Calculated properties

We ran PBEsol on CdZnF4 (space group Cmmm) (at p = 3 GPa) (remark: doubtful) and found that its wavenumber of the lowest-lying optical phonon at the Brillouin zone centre (negative if imaginary) is -41.29 cm^-1.
We ran LDA on AlBNSb (space group Pmm2) (at 4.5 GPa) and found that its calculated energy gap is 0.00 eV.
When TlF (space group Pm-3m) is calculated with MACE-MPA-0 (machine-learned potential), the volume per atom is 20.3 Å^3/atom. When TlF (Pma2) is measured, the volume is 21.63 Å³/atom (diffraction).
We ran LDA on Cd2MnSeTe2 (space group Imm2) (remark: doubtful: the gap is so narrow that the bands may be inverted) and found that its direction-averaged hole mass mh (harmonic mean) is 0.097 m0.
We ran r2SCAN on PbGe4Se3Te2 (space group R3m) (+1.2% biaxial strain in the (0001) plane) and found that its a-axis length is 4.157 Å, its c lattice constant is 53.68 Å, its calculated density is 6.139 g/cm³, its mean nearest-neighbour (NN) spacing is 2.786 Å, its shortest Ge–neighbor distance in the first coordination shell is 2.702 Å and its distance from Ge to its farthest first-shell neighbor is 3.238 Å.
When InGa7Se7S (space group P3m1) (+2% uniaxial strain along [11-20], other dimensions held) is calculated with SevenNet-0+D3(BJ) (machine-learned potential), the E_strained − E_unstrained is 2.435 meV atom⁻¹ and the σ_uniaxial (tensile > 0) is 1.515 GPa.
When HgGaSeTe (space group P-6m2) is calculated with PBE+D3, the formation energy from the elements is -0.17 eV per atom.
When Ba2ZrTiO6 (space group P4/mmm) is calculated with PBEsol, the formation energy from the elements is -3.29 eV per atom.
When Fe3Co2Ni7 (space group Amm2) is calculated with MEAM (force field), the volume per atom is 11.3 Å^3/atom.
We ran PBEsol on W3Mo2 (space group Fmmm) (under biaxial strain of -1% in the (001) plane) and found that its a-axis length is 3.114 Å, its b is 4.404 Å, its c lattice constant is 22.46 Å, its calculated density is 16.03 g/cm³, its mean nearest-neighbour (NN) spacing is 2.697 Å and its shortest W–neighbor distance in the first coordination shell is 2.697 Å.
We ran r2SCAN+D3(BJ) on AlAs (space group Pa-3) and found that its ν_VRH is 0.227, its empirically predicted hardness HV is 7.732 GPa, its longitudinal acoustic velocity (polycrystalline average) is 5.967 km s⁻¹, its transverse sound velocity vt of the polycrystalline aggregate is 3.548 km s⁻¹ and its elastic Debye temperature θD is 425.3 K. Measurements on AlAs (F-43m) find a Poisson's ratio of 0.27 and a longitudinal speed of sound of 5.7 km/s (approximate, derived from GaAs/AlAs superlattice line frequencies with elastic model, along growth axis, Raman folded acoustic phonons). Measurements on AlAs (sphalerite, F-43m) find a Debye temperature of 417 K. Measurements on AlAs (zincblende, F-43m) find a Vickers hardness of 5 GPa.
When NiAs-type CrSb (space group P6_3/mmc) (spins antiparallel between neighbouring (0001) planes) is calculated with PBE, the DOS near EF (about ±0.4 eV) is 0.404 states/eV per atom, the highest spin magnetic moment among all atomic sites is 2.594 Bohr magnetons and the E − E(FM start) is -111.5 meV per Cr atom. As measured, CrSb (hexagonal, P63/mmc) has an ordered moment of 2.7 μB (for Cr, neutron diffraction).